Task: estimate the SCAN result for Fe2AlB2 in No. 65 (under uniaxial strain of +1.2% in the [100] direction).
Answer: calculated E_gap 0.00 eV
In the lab, unstrained Fe2AlB2 (Cmmm) shows a band gap of 0 eV (metallic, no gap).